First-principles data

LDA run on Ni₅Pt₄Fe₂Mn (Pmm2), +1% biaxial strain in the (100) plane finished: volume = 12 Å³ per atom
PET-OMat-S (machine-learned potential) run on RbScHf2O6 (Amm2), at 2.5 GPa finished: volume = 14 Å³ per atom
PBEsol run on Cr₂SrBaO₆ (Fm3̄m), +1% biaxial strain in the (001) plane finished: volume = 11 Å³ per atom
PET-OMat-S (machine-learned potential) run on D022 VNi3 (I4/mmm) finished: volume = 11 Å³ per atom; vs measured: volume = 11.31 Å³/atom (diffraction)
MACE-MPA-0 (machine-learned potential) run on VCr₂Te₄ (C2/m), -2% biaxial strain in the (001) plane finished: volume = 24 Å³ per atom
rigid-ion Morse (force field) run on Zn₄GeSiO₈ (I4̄), +1% uniaxial strain along [110] finished: volume = 12 Å³ per atom
PBE run on TaSi₅C₆ (P3m1), +2% biaxial strain in the (0001) plane finished: volume = 12 Å³ per atom
r2SCAN run on SnSi₅C₆ (P3m1), +1.5% biaxial strain in the (10-10) plane finished: volume = 12 Å³ per atom
PBEsol run on NbNaS₂ (P6₃/mmc), +1.5% biaxial strain in the (11-20) plane finished: volume = 18 Å³ per atom; vs measured: unstrained NbNaS2 (P63/mmc): volume = 17.81 Å³/atom (diffraction)
PBE run on NbLaO₄ (Cmmm) finished: volume = 15 Å³ per atom; vs measured: NbLaO4 (C2/c): volume = 13.85 Å³/atom (diffraction)
PBEsol run on AgS₃ (Im3̄m) finished: volume = 17 Å³ per atom
vdW-DF-C09 run on tetradymite-type Sb₂SeTe₂, -1.6% biaxial strain in the (0001) plane finished: volume = 30 Å³ per atom; vs measured: unstrained Sb2SeTe2 (R-3m): volume = 30.32 Å³/atom (302 K, diffraction)
PET-OMAD-S (machine-learned potential) run on Pb₂W (P6₂22), at 1 GPa finished: volume = 22 Å³ per atom
PBE run on NbTa₅N₆ (R3), at 3 GPa finished: volume = 13 Å³ per atom
PBE+D3(BJ) run on GaIn₃TeSe₃ (P3m1), +1.2% biaxial strain in the (0001) plane finished: volume = 30 Å³ per atom
SevenNet-0 (machine-learned potential) run on Ag2GaBC2 (P-6m2) finished: volume = 12 Å³ per atom